transjordanite (Ni2P), -1.2% uniaxial deformation along [0001] by DFT-PBE → mean transverse strain 0.451 %
NbSiC2 (P63mc) by DFT-r2SCAN → volume 12.3 Å³/atom
Cu2TlSe2O10 (C2/m), +3% (001) biaxial strain, out-of-plane dimension fixed by DFT (LDA) → energy relative to the unstrained cell 5.107 meV/atom, mean in-plane stress, positive in tension 1.838 GPa
In6N5P (P3m1) by DFT-r2SCAN → volume 17.1 Å³/atom
Sn2ZnO3 (P4/nmm) by PBE+D3(BJ) (remark: without LO-TO splitting) → top optical phonon 577 cm-1
Y3ScIn2N6 (Pmmm) by DFT-r2SCAN → volume 13.6 Å³/atom
Y3Sc2GaN6 (P3m1) by PET-OMat-S (machine-learned potential) → shear modulus (Hill average) 80.96 GPa, Young's modulus (Hill average) 209.4 GPa, elastic constant C11 309.4 GPa, elastic constant C12 117.8 GPa, elastic constant C13 80.51 GPa, elastic constant C33 342.8 GPa
SrHfP2 (R-3m), at 0.5 GPa by DFT (LDA) → volume 21.2 Å³/atom
ordered Zr0.25Ti0.75Si2 (C222), -2% uniaxial deformation along [100] by PET-OMat-S (machine-learned potential) → energy relative to the unstrained cell 4.631 meV/atom, uniaxial stress, positive in tension -5.153 GPa
marcasite-type RuP2 (Pnnm) by PET-OMAD-S (machine-learned potential) → bulk modulus 181 GPa
Cd3S2Se (Cm) by DFT-PBEsol → theoretical band gap 0.78 eV
ordered InGa0.5Al0.5O3 (R3) by PBE+D3(BJ) → theoretical smallest direct gap 2.245 eV
ordered Ba0.5Sr0.5ZrO3 (Pmm2) by DFT (LDA) (remark: without LO-TO splitting) → top optical phonon 811 cm-1
GeTiO3 (Pm-3m) by RPBE (remark: doubtful) → hole mass (harmonic mean over directions) 1.521 m_e
VW7N8 (P3m1) by SevenNet-0 (machine-learned potential) → elastic constant C44 87.39 GPa, Poisson's ratio (Hill average) 0.359, longitudinal speed of sound in a polycrystal 6.125 km/s, transverse speed of sound in a polycrystal 2.875 km/s, elastic Debye temperature 444.7 K
ordered WGe0.5Si1.5 (Amm2), under biaxial strain of +1.6% in the (001) plane by DFT-PBEsol → energy relative to the unstrained cell 10.49 meV/atom, mean in-plane stress, positive in tension 7.570 GPa
TaSiC2 (P3m1) by SevenNet-l3i5 (machine-learned potential) → volume 12.4 Å³/atom
SrZnSn2O6 (P4/mmm) by DFT-r2SCAN → energy of formation -1.73 eV/atom
ordered K2LiAs0.5P0.5 (Amm2), under biaxial strain of -1.5% in the (001) plane by DFT-PBE → volume 29.2 Å³/atom
Si2CGe (R3m), under biaxial strain of -0.8% in the (0001) plane by DFT-PBE → volume 15.2 Å³/atom
TaO2 (P42/mnm), in the unit cell of HfO2 by DFT-PBE → density of states within about 0.2 eV of the Fermi level 0.688 states/eV per atom
51R-SiC (R3m) by non-SCC DFTB (tight binding) → volume 10.5 Å³/atom; vs lab value: volume = 10.34 Å³/atom (51-layer polytype, diffraction)
HfSi3C4 (P3m1), at 15 GPa by GFN1-xTB (tight binding) → volume 11.7 Å³/atom
RuPt (P4/mmm), -0.8% biaxial strain in the (001) plane by DFT (LDA) → density of states within about 0.2 eV of the Fermi level 1.279 states/eV per atom, mean Fermi velocity 5.049 10⁵ m/s, energy relative to the unstrained cell 2.656 meV/atom, mean in-plane stress, positive in tension -3.943 GPa
PtPdAu6 (P4/mmm), under biaxial strain of +1.2% in the (001) plane by EAM (force field) → energy relative to the unstrained cell 1.295 meV/atom, mean in-plane stress, positive in tension 1.015 GPa
MnNbP2 (P-3m1), at 1.5 GPa by WC → density of states within about 0.2 eV of the Fermi level 0.563 states/eV per atom, mean Fermi velocity 3.151 10⁵ m/s, spin polarisation near the Fermi level -12.31 %, largest spin moment on one atom 2.029 μB
hexagonal Y2O3 (P-3m1), under biaxial strain of +2% in the (11-20) plane by PBE0@PBE → theoretical band gap 6.69 eV; vs lab value: unstrained Y2O3 (Ia-3): band gap = 5.6 eV (approximate value)
AgCuPdAl (F-43m) by DFT-PBEsol → lowest optical phonon at the zone centre (negative if imaginary) 134.4 cm⁻¹
In2Ga3TlSb6 (Pmm2) by DFT-PBEsol → density 5.969 g/cm³, mean distance to the nearest neighbour 2.711 Å, lattice constant a 4.475 Å, lattice constant b 13.44 Å, lattice constant c 6.353 Å, mean distance from the Tl site to its 4 nearest neighbours 2.840 Å
ordered Sn0.25Si0.75 (R3m) by AM05 (remark: without LO-TO splitting) → top optical phonon 471 cm-1
CoCuGe2 (Pmn21), under biaxial strain of +0.5% in the (100) plane by DFT-PBEsol → theoretical band gap 0.00 eV
cubic KTaO3, uniaxial ε_[111] = -4.5%, ε⊥ = 0 by DFT-PBE → mean electronic relative permittivity 5.423, long-wavelength refractive index (mean over directions) 2.329, birefringence (extraordinary less ordinary index) -0.037; vs lab value: unstrained KTaO3 (Pm-3m): electronic permittivity = 4.592; unstrained KTaO3 (cubic perovskite, Pm-3m): refractive index = 2.24 (at 633 nm, 298 K)